Co1 Li1 N2 Sr2 (P4₂/mnm) / DFT (r2SCAN) / mean atomic volume: 17.7 A^3/atom
Cr1 Mg1 N2 (Pna2₁) / DFT (r2SCAN) / magnetic moment: 0.50 μ_B/atom
Fr2 S3 Si1 (P4₂/m) / r²SCANh / mean atomic volume: 37.4 A^3/atom
Gd1 Ni1 (Pm3̄m) / DFT (r2SCAN) / ρ_calc: 9.21 g cm⁻³ / energy relative to competing phases: 74 meV per atom / cohesive energy Ec: 4.58 eV atom⁻¹ / density of states at the Fermi level: 0.69 per eV per atom [lab value: Gd1 Ni1 (CrB type, Cmcm): density = 8705 kg/m³ (polycrystal)]
In1 K1 Sc2 Se4 (P6₃/mmc) / r²SCAN+rVV10 / ρ_calc: 4.59 g cm⁻³ / energy relative to competing phases: 18 meV per atom / cohesive energy Ec: 4.48 eV atom⁻¹
O3 Rh2 (P3m1) / DFT (r2SCAN) / clamped-ion permittivity ε∞ computed with the r2SCAN functional: 10.83
Fe3 Li4 O8 (P1) / r²SCAN+U / largest site-resolved magnetic moment: 3.85 μB / Js: 0.00 T / FM stabilisation energy against the most favourable competing order: -43 meV per magnetic atom
C1 Se2 Ta2 (R3̄m) / r²SCAN+rVV10 / magnetic moment: 0.00 μ_B/atom
Cs2Pt3Se4 (R-3m) / HSEsol / mean atomic volume: 30.6 A^3/atom
Fe1 P1 S4 (C2/m) / r²SCAN+rVV10 / magnetic moment: 0.00 μ_B/atom
Eu2AlSiO6 (I4/mmm) / DFT (r2SCAN) / shear modulus of elasticity: 139 GPa / modulus of elasticity in tension: 346 GPa
NaCl-type CdTe / r²SCAN+rVV10 / enthalpy of formation: -0.40 eV atom⁻¹ [lab value: CdTe (F-43m): formation enthalpy = -102 kJ/mol (298 K)]
magnesiocoulsonite (MgV₂O₄) / DFT (r2SCAN) / mean atomic volume: 10.5 A^3/atom [lab value: volume = 10.66 Å³/atom (diffraction)]
Au1 Co1 In1 Ti1 (P4/nmm) / DFT (r2SCAN) / magnetic moment: 0.00 μ_B/atom
Ba1 S4 Y2 (Cmcm) / DFT (r2SCAN) / enthalpy of formation: -2.46 eV atom⁻¹
ordered K₀.₅Li₀.₅MgH₃ (C2/m) / hybrid DFT (HSE06) / magnetic moment: 0.00 μ_B/atom
Si(OH)4 (I41/a) / DD-r²SCANH / calculated band gap: 10.53 eV
Ag1 Cr1 S2 (R3m) / DFT (r2SCAN) / B0: 84 GPa
I1 Sb1 Te1 (C2/m) / r²SCAN+D4 / iodine loss energy referenced to the elemental solid: 0.57 eV per I atom
Br6 Li1 Rb2 Rh1 (Pnnm) / r²SCAN+rVV10 / mean atomic volume: 28.5 A^3/atom
Gd1 Te3 (Cmcm) / DFT (r2SCAN) / mean atomic volume: 31.3 A^3/atom
Al1 Ir1 Ti1 (P6₃/mmc) / DFT (PBE) / ρ_calc: 9.85 g cm⁻³ / energy relative to competing phases: -7 meV per atom / cohesive energy Ec: 6.14 eV atom⁻¹ / density of states at the Fermi level: 0.64 per eV per atom
Cu1 Li1 Mn3 Se4 (Pccm) / DFT (r2SCAN) / largest site-resolved magnetic moment: 4.11 μB / Js: 0.00 T / FM stabilisation energy against the most favourable competing order: -322 meV per magnetic atom
KCoMn2O6 (C2/m) / r²SCAN+U / calculated Eg^dir: 2.69 eV
As1 Ca2 I1 (R3̄m) / HSEsol / mean atomic volume: 30.1 A^3/atom [lab value: volume = 31.10 Å³/atom (diffraction)]
Cl3 Cs1 Mn1 (R3̄m) / DFT (PBE) / enthalpy of formation: -1.54 eV atom⁻¹ [lab value: formation enthalpy = -228.8 kcal/mol (Cl3 Cs1 Mn1-I, rhombohedral, 298 K, solution calorimetry)]
Cs2 Fe1 Ni1 O4 (I4̄) / r²SCAN+U / ρ_calc: 5.10 g cm⁻³ / energy relative to competing phases: 28 meV per atom
Be2 Ni3 Pt4 V3 (I4̄m2) / DFT (r2SCAN) / magnetic moment: 0.00 μ_B/atom
O4 Pb1 S1 (Cmcm) / DFT (PBE) / magnetic moment: 0.00 μ_B/atom
Co1 Pb1 Sc1 (P6₃/mmc) / DFT (r2SCAN) / mean atomic volume: 18.7 A^3/atom
Cl6 Fe1 K3 Na1 (C2/m) / r²SCAN+U+rVV10 / ρ_calc: 2.20 g cm⁻³ / energy relative to competing phases: 62 meV per atom [lab value: Cl6 Fe1 K3 Na1 (rinneite, R-3c): density = 2.35 g/cm³ (specific gravity)]
Au1 Mn2 (P6/mmm) / DFT (PBE) / ρ_calc: 11.54 g cm⁻³ / energy relative to competing phases: 177 meV per atom / cohesive energy Ec: 3.49 eV atom⁻¹ / density of states at the Fermi level: 0.65 per eV per atom